Calculated properties

Se3 Sr4 Te1 (space group Pmmm, #47) / HSE / calculated band gap: 2.79 eV
Al2 Ni1 Ti1 (space group Cmcm, #63) / mBEEF / calculated band gap: 0.00 eV
B1 N1 (space group P-6m2, #187) / GLLB-SC / calculated band gap: 7.26 eV; vs observed: optical gap 6.04 eV (deep-UV cryogenic micro-photoluminescence of the exciton)
ZnCdSn2As4 (space group I-4) / HSE / calculated band gap: 0.52 eV
Ba1 Mo2 Se3 W1 (space group P21/m, #11) / optPBE-vdW / calculated band gap: 0.00 eV
CdSnCl6 (space group R-3), (11-20) surface, 9.4 Å film / HSE12 / calculated band gap: 2.92 eV
B6 Sc2 Ti1(10-10) (space group P6/mmm, #191), 9.3 Å thick film / HSE / calculated band gap: 0.00 eV
NaCl-type AmP(001), 16.8 Å thick film / GGA-PBEsol / calculated band gap: 0.00 eV